{"formula": "rock-salt VN", "sg": "Fm-3m", "xc": "AM05", "ΔH_f [eV atom⁻¹]": -1.08, "experimental value": "formation enthalpy = -217.1 kJ/mol (combustion calorimetry)"}
{"formula": "calcite CaCO₃", "sg": "R3̄c, rhombohedral", "xc": "DFT-r2SCAN", "ΔH_f [eV atom⁻¹]": -2.43, "experimental value": "formation enthalpy = -1210 kJ/mol (298 K)"}
{"formula": "CdTe", "case": "on the r2SCAN+rVV10 structure", "xc": "r2SCAN with spin-orbit coupling", "calculated E_g^dir [eV]": 0.96, "experimental value": "band gap = 1.5 eV (zinc blende)"}
{"formula": "rock salt PbTe", "xc": "r2SCAN+D3", "second-order elastic constant C33 [GPa]": 123, "second-order elastic constant C44 [GPa]": 15.5, "second-order elastic constant C66 [GPa]": 15.5, "experimental value": "C44 = 13.4 GPa (NaCl structure, single crystal, 298 K, ultrasonic)"}
{"formula": "Cs₂AgVS₄", "sg": "Fddd, orthorhombic", "xc": "r2SCANh", "calculated E_g^dir [eV]": 2.49}
{"formula": "hcp Hf", "sg": "P6₃/mmc, hexagonal", "xc": "RPBE", "speed of sound for longitudinal waves [km s⁻¹]": 3.71, "transverse acoustic velocity [km s⁻¹]": 2.09, "Debye characteristic temperature [K]": 243, "experimental value": "longitudinal speed of sound = 3840 m/s (polycrystal), transverse speed of sound = 2000 m/s (hcp), Debye temperature = 252 K (hex)"}
{"formula": "CsTbCdSe₃", "sg": "Cmcm, orthorhombic", "xc": "revPBE+D3", "a-axis lattice constant [Å]": 4.222, "b-axis length [Å]": 15.927, "c-axis lattice parameter [Å]": 11.034, "experimental value": "a = 4.261, b = 15.832, c = 11.11 Å (153 K, diffraction, on the paper's own axes)"}
{"formula": "zinc-blende InSb", "sg": "F-43m", "xc": "HSE06, corrected for spin-orbit coupling", "calculated E_g [eV]": 0.00, "experimental value": "band gap = 0.17 eV (ZnS type, 298 K)"}
{"formula": "body-centered cubic V", "xc": "optB86b-vdW", "speed of sound for longitudinal waves [km s⁻¹]": 5.96, "transverse acoustic velocity [km s⁻¹]": 2.10, "Debye characteristic temperature [K]": 289, "experimental value": "longitudinal speed of sound = 6023 m/s (293 K), transverse speed of sound = 2780 m/s (bcc), Debye temperature = 380 K (low-temperature value)"}
{"formula": "Ba₂GdInTe₅", "sg": "Cmc2₁, orthorhombic", "xc": "optB88-vdW", "atomic volume [Å³ per atom]": 36.8, "experimental value": "volume = 35.32 Å³/atom (153 K, diffraction)"}
{"formula": "BaMnO₃", "sg": "P6₃mc, hexagonal", "xc": "vdW-DF2", "ΔH_f [eV atom⁻¹]": -2.63}
{"formula": "B1 RbF", "xc": "DFT-HSE06", "calculated E_g [eV]": 7.51, "experimental value": "band gap = 10.3 eV (NaCl structure)"}
{"formula": "Cs2MgSn3Se8", "sg": "P212121", "xc": "PBE0", "calculated E_g [eV]": 3.16, "experimental value": "band gap = 1.92 eV (orthorhombic)"}
{"formula": "orthorhombic perovskite LaGaO₃", "xc": "MS2", "second-order elastic constant C33 [GPa]": 323, "second-order elastic constant C44 [GPa]": 95.9, "second-order elastic constant C66 [GPa]": 94.4}
{"formula": "dwornikite (NiSO₄·H₂O)", "xc": "HSE06+D3", "remark": "D3 may have made this false", "atomic volume [Å³ per atom]": 9.4, "experimental value": "volume = 9.50 Å³/atom (193 K, diffraction)"}
{"formula": "Ni₂SiO₄ spinel", "xc": "HSE06+D3", "remark": "D3 may have made this false", "ΔH_f [eV atom⁻¹]": -2.13, "experimental value": "formation enthalpy = -1390 kJ/mol (powder, 298.15 K)"}
{"formula": "Cs2W3O9(TeO3)", "sg": "P63", "xc": "LAK, Reuss's bound, as under hydrostatic pressure", "incompressibility [GPa]": 51}
{"formula": "B2 RhAl", "sg": "Pm3̄m, cubic", "xc": "r2SCAN+rVV10", "atomic volume [Å³ per atom]": 13.1}
{"formula": "zinc blende AlP", "sg": "F4̄3m, cubic", "xc": "HSEsol", "remark": "of the electrons alone, at long wavelengths", "index of refraction": 2.70, "Δn": 0.000, "experimental value": "refractive index = 3 (zincblende, 298 K)"}
{"formula": "α-BiB3O6", "sg": "C2", "xc": "r2SCAN, corrected for spin-orbit coupling", "ΔH_f [eV atom⁻¹]": -2.25}
{"formula": "NbSbO₄", "sg": "Pna2₁, orthorhombic", "xc": "r2SCAN+rVV10", "ΔH_f [eV atom⁻¹]": -2.35}
{"formula": "helvite (Be₃Mn₄Si₃O₁₂S)", "xc": "B3LYP", "calculated E_g^dir [eV]": 5.02}
{"formula": "perovskite PrScO₃", "xc": "r2SCAN+D3", "a-axis lattice constant [Å]": 5.794, "b-axis length [Å]": 8.027, "c-axis lattice parameter [Å]": 5.603, "experimental value": "a = 5.78, b = 8.025, c = 5.608 Å (diffraction, on the paper's own axes)"}
{"formula": "Fe₂SiO₄", "sg": "Pnma, orthorhombic", "xc": "B3LYP", "μ_spin(Fe) [Bohr magnetons]": 3.47, "experimental value": "ordered moment = 3.83 μB (fayalite, for Fe, 35 K, M2 site, neutron diffraction)"}